We ran revPBE+D3 on PbCl2-type barium iodide and found that its lattice constant a is 8.807 Å, its lattice constant b is 5.280 Å and its lattice constant c is 10.637 Å. In the lab, it shows a = 8.922, b = 5.304, c = 10.695 Å (diffraction, on the paper's own axes).
When kyawthuite (BiSbO4) in C2/c is calculated with DFT-LDA, the lattice constant a is 11.890 Å, the lattice constant b is 4.896 Å, the lattice constant c is 5.421 Å and the cell angle β is 106.34 degrees. Experimentally, BiSbO4 (C2/c) has b = 4.889 Å (powder XRD, on the paper's own axes).
We ran DFT (PBEsol) on terbium manganite in Pnma and found that its lattice constant a is 5.824 Å, its lattice constant b is 7.295 Å and its lattice constant c is 5.208 Å. When it is measured, a = 5.293, b = 5.838, c = 7.403 Å (orthorhombic distorted perovskite, 300 K, Pbnm setting, diffraction, on the paper's own axes).
When CuRbS3Zr in Cmcm is calculated with r2SCAN+rVV10, the lattice constant a is 3.748 Å, the lattice constant b is 14.527 Å and the lattice constant c is 9.792 Å. Experiment gives it a = 3.76 Å (single crystal, 293 K, single-crystal X-ray diffraction, on the paper's own axes).
When zincblende beryllium telluride is calculated with revPBE, the lattice constant a is 5.707 Å. Experimentally, it has a = 5.58 Å (zincblende (B3)).
When FeB-type lanthanum monosilicide in Pnma is calculated with revPBE+D3, the lattice constant a is 8.345 Å, the lattice constant b is 3.919 Å and the lattice constant c is 5.956 Å. Measurements on LaSi (Pnma) find a = 8.38, b = 3.99, c = 6.02 Å (diffraction, on the paper's own axes).
We ran r2SCAN meta-GGA on xenotime-type scandium orthophosphate and found that its lattice constant a is 6.591 Å and its lattice constant c is 5.793 Å. As measured, it has a = 6.574, c = 5.791 Å (diffraction).
We ran vdW-DF-cx on Heusler LiPd2Ge in Fm-3m and found that its lattice constant a is 6.006 Å. When it is measured, a = 6.01 Å (Heusler (L2_1A type), X-ray diffraction).
We ran r2SCAN meta-GGA on lithium azide in C2/m and found that its lattice constant a is 5.541 Å, its lattice constant b is 3.296 Å, its lattice constant c is 4.849 Å and its cell angle β is 105.03 degrees. In the lab, it shows a = 5.627, b = 3.319, c = 4.979 Å (on the paper's own axes).
We ran HSEsol on δ-yttrium(III) sulfide and found that its lattice constant a is 10.107 Å, its lattice constant b is 3.991 Å, its lattice constant c is 17.411 Å and its cell angle β is 98.69 degrees.
We ran PBE0 on SiP2O7 in Pa-3 and found that its lattice constant a is 7.670 Å. When SiP2O7 (Pa-3) is measured, a = 7.48 Å (K6_1 type).
We ran HSE06+D3 on pyrite-type manganese ditelluride (remark: D3 may have made this false) and found that its lattice constant a is 6.818 Å. Experimentally, it has a = 6.94 Å (cP12).
When Au2Ge2La in I4/mmm is calculated with rVV10, the lattice constant a is 4.556 Å and the lattice constant c is 10.651 Å. Measurements on it find a = 4.422, c = 10.45 Å (ThCr2Si2-type tetragonal, 300 K, powder XRD).
We ran rVV10 on Cs3Nb2AsSe11 in Cc and found that its lattice constant a is 15.411 Å, its lattice constant b is 13.816 Å, its lattice constant c is 10.271 Å and its cell angle β is 98.71 degrees.
When antifluorite lithium telluride is calculated with r2SCAN meta-GGA, the lattice constant a is 6.512 Å. Experimentally, it has a = 6.517 Å (antifluorite).
We ran HSEsol on TiCl4 in P21/c and found that its lattice constant a is 10.170 Å, its lattice constant b is 6.803 Å, its lattice constant c is 10.196 Å and its cell angle β is 102.21 degrees.
When CrB-type HfPt is calculated with PBE0, the lattice constant a is 3.333 Å, the lattice constant b is 10.379 Å and the lattice constant c is 4.312 Å.
We ran rev-vdW-DF2 on dysprosia in Ia-3 and found that its lattice constant a is 10.613 Å. In the lab, it shows a = 10.667 Å (cubic C-type (bixbyite)).
We ran r2SCAN0 on Rh2Si in Pnma and found that its lattice constant a is 5.353 Å, its lattice constant b is 3.912 Å and its lattice constant c is 7.324 Å. In the lab, it shows a = 5.41, b = 3.93, c = 7.38 Å (X-ray diffraction, on the paper's own axes).
When Cr3Ir in Pm-3n is calculated with MS2, the lattice constant a is 4.666 Å. As measured, it has a = 4.685 Å (experimental value quoted from ICSD 102780).
We ran HSE06 hybrid DFT on BrInSb2Se4 in C2/m and found that its lattice constant a is 21.270 Å, its lattice constant b is 4.005 Å, its lattice constant c is 12.303 Å and its cell angle β is 119.61 degrees. As measured, BrInSb2Se4 (C2/m) has a = 20.772, b = 4.002, c = 11.939 Å (293 K, X-ray diffraction, on the paper's own axes).
When BaO9Te4 in C2/c is calculated with r2SCAN0, the lattice constant a is 19.594 Å, the lattice constant b is 4.541 Å, the lattice constant c is 23.180 Å and the cell angle β is 113.57 degrees.
When MgCu2-type V2Zr is calculated with r2SCAN+D3, the lattice constant a is 7.356 Å. In the lab, it shows a = 7.439 Å (C15).
When rhodochrosite (MnCO3) in R-3c is calculated with optB88-vdW, the lattice constant a is 4.785 Å and the lattice constant c is 15.509 Å. Experiment gives it a = 4.775, c = 15.648 Å (single crystal, single-crystal X-ray diffraction).